We ran DFT-PBEsol on Ti substituting for Ta in ZrTaNb2N4 (P3m1) (1 in 4) and found that its substitutional energy is -1.1 eV.
When a (110) slab of orthorhombic InAl2N3 (indium aluminum nitride) (Cmc21) (film thickness 4.9 Å) is calculated with DFT-r2SCAN, the mean NN distance is 1.872 angstrom, the film thickness (nucleus to nucleus) is 3.163 angstrom and the shortest interatomic contact is 1.792 angstrom.
When hexagonal Hg3Li intermetallic (P63/mmc) is calculated with DFT-PBE, the formation energy is -0.2 eV atom⁻¹. Measurements on Hg3Li (P63/mmc) find a formation enthalpy of -26.8 kcal/mol.
When O_{F} in matlockite-type ClFSr (x_O = 12.5%) is calculated with DFT-r2SCAN, the lattice constant a is 4.161 angstrom, the lattice parameter c is 6.912 angstrom, the average of the 4 shortest interatomic distances from the doping site is 2.521 angstrom and the atomic volume change ΔΩ/Ω0 is 0.601 %.
When Vac_{N}⁰ in β-GaN (32-atom supercell, N-rich conditions) is calculated with DFT-r2SCAN, the energy of formation is 4.4 eV.
We ran EAM (force field) on tetragonal FeCoNi intermetallic (I4mm) and found that its wavenumber of the lowest-lying optical phonon at the Brillouin zone centre (negative if imaginary) is 180.0 cm⁻¹.
When a sheet of SnPtS2Se2 (P2/m) (2 layers) is calculated with r2SCAN+D3(BJ), the cleavage energy Ecl is 0.3 J m⁻².
We ran PBE+D3(BJ) on a sheet of alpha-SnO (P4/nmm) (4 layers) and found that its ionization potential is 4.2 eV. As measured, SnO (P4/nmm) has an ionisation energy of 4.65 eV (film, p-type, measured in air, photoelectron spectroscopy in air).
We ran DFT-PBEsol on cubic Ni3Ag intermetallic (Pm-3m) and found that its Debye temperature derived from elastic moduli is 413.2 K.
We ran DFT-r2SCAN on a neutral Ge-on-Hf antisite in HfGeO4 (C2/c) (24-atom cell) and found that its mean radial shift ⟨Δr⟩ of the defect's first neighbours (negative if inward) is -0.035 angstrom and its largest host-atom relaxation distance is 0.199 angstrom.
We ran DFT-r2SCAN on a (100) slab of melilite-type La2N4O3Si3 (film thickness 7.8 Å) and found that its CBM depth below vacuum is 1.9 eV.
We ran PET-MAD-S 1.6 (machine-learned potential) on orthorhombic TaNbN2 (tantalum niobium nitride) (Pmm2) and found that its compression modulus is 275 GPa.
When cubic Bi5Si3 (bismuth silicide) (Pm-3m) is calculated with DFT-PBEsol, the calculated energy gap is 0.0 eV.
When triclinic SSb4SeTe4 (P1) is calculated with PBE+D3(BJ), the calculated largest energy gap near the Fermi level is 0.396 eV and the calculated highest occupied to lowest unoccupied eigenvalue gap is 0.396 eV.
We ran r2SCAN+rVV10 on a (10-10) slab of hexagonal MoN (molybdenum nitride) (P63/mmc) (film thickness 4.9 Å) and found that its workfunction is 4.5 eV. In experiments on MoN (phase not stated), the work function is 5.33 eV (capacitor top electrode material).
When a (001) slab of AlO3Sc perovskite (Pnma) (film thickness 4.9 Å) is calculated with MACE-MPA-0 (machine-learned potential), the E_surf is 1.5 J m⁻².
We ran DFT-PBEsol on tetragonal RuSn2 intermetallic (I4/mcm) and found that its density of electronic states g(E) within roughly 0.2 eV on either side of the Fermi level is 0.661 states/eV per atom.
When Cd_{In} in rhombohedral AsGaInSb (R3m) (on 1 of 7 sublattice sites) is calculated with DFT-PBE, the lattice constant a is 4.371 angstrom, the lattice parameter c is 21.48 angstrom, the average of the 4 shortest interatomic distances from the doping site is 2.706 angstrom and the atomic volume change ΔΩ/Ω0 is -0.877 %.
We ran DFT-PBEsol on orthorhombic HfVO4 (hafnium vanadium oxide) (Cmmm) and found that its density of electronic states g(E) within roughly 0.2 eV on either side of the Fermi level is 0.577 states/eV per atom, its spin polarization around the Fermi energy is 99.99 % and its largest local magnetic moment (spin contribution) is 0.811 Bohr magnetons.
We ran WC on YScAlInN4 (Pmm2) (remark: doubtful: it includes the strain energy of another functional's geometry) and found that its alloy formation enthalpy from the Pmm2 parent compounds YScIn2N4 and YScAl2N4 is 87.69 meV per atom.
We ran DFT-PBEsol on S_{P} (site 2 of 2) in hexagonal Mn2P (manganese phosphide) (P-62m) (on 1 of 9 sublattice sites) and found that its density of electronic states g(E) within roughly 0.4 eV on either side of the Fermi level is 0.937 states/eV per atom, its spin polarization around the Fermi energy is 7.86 %, its cell spin magnetic moment is 27.29 Bohr magnetons and its largest local magnetic moment (spin contribution) is 2.510 Bohr magnetons.
We ran DFT-PBE on LiAgTaNbO6 (C2) and found that its crystallographic density Dx is 5.976 g/cm3, its mean NN distance is 2.012 angstrom, its lattice constant a is 5.159 angstrom, its cell length b is 9.798 angstrom, its lattice parameter c is 5.373 angstrom and its conventional unit cell angle β is 97.33 degrees.
When the (11-20) surface of NaSn2As2 (R-3m) (8.1 Å film) is calculated with DFT-r2SCAN (remark: doubtful: it includes the strain energy of another functional's geometry), the E_surf is 0.6 J m⁻².
We ran DFT-PBEsol on trigonal AsIn2P (P3m1) and found that its volume is 27 A^3/atom.
We ran DFT-PBE on the (100) surface of TiSiO4 (Cmmm) (9.4 Å film) and found that its E_surf is 0.7 J m⁻².
When a two-dimensional structure of rhombohedral BiSbSe2Te (R3m) (layer count 3) is calculated with MACE-MPA-0+D3(BJ) (machine-learned potential), the cleavage energy Ecl is 0.4 J m⁻².
We ran rev-vdW-DF2 on a (110) slab of tetragonal PtPd intermetallic (I41/amd) (film thickness 5.6 Å) and found that its workfunction is 5.4 eV.
When the (010) surface of SnSiO4 (Cmmm) (6.4 Å film) is calculated with DFT-r2SCAN, the ionization potential is 7.8 eV.
We ran HSE06@PBE on a (010) slab of monoclinic Ga2Se3 (film thickness 11.7 Å) and found that its calculated energy gap is 2.1 eV. Experiment gives bulk Ga2Se3 (β, Cc) a band gap of 1.98 eV (300 K, indirect, optical absorption).
We ran DFT-r2SCAN on orthorhombic AlAsGaIn2P3 (Pmm2) and found that its average high-frequency dielectric constant is 9.365 and its isotropically averaged refractive index n(λ → ∞) is 3.060.
We ran DFT-r2SCAN on CdO (Fm-3m) and found that its volume is 13 A^3/atom. Experiment gives it a volume of 12.95 Å³/atom (diffraction).
When Sn_{Ga} in a sheet of GaSe (gallium selenide) (on 1 of 18 sublattice sites) is calculated with PBEsol+D3 (remark: doubtful: the moment doesn't fit the electron count, so bands are partly filled on this k-mesh), the cell spin magnetic moment is 0.500 Bohr magnetons and the largest local magnetic moment (spin contribution) is 0.055 Bohr magnetons.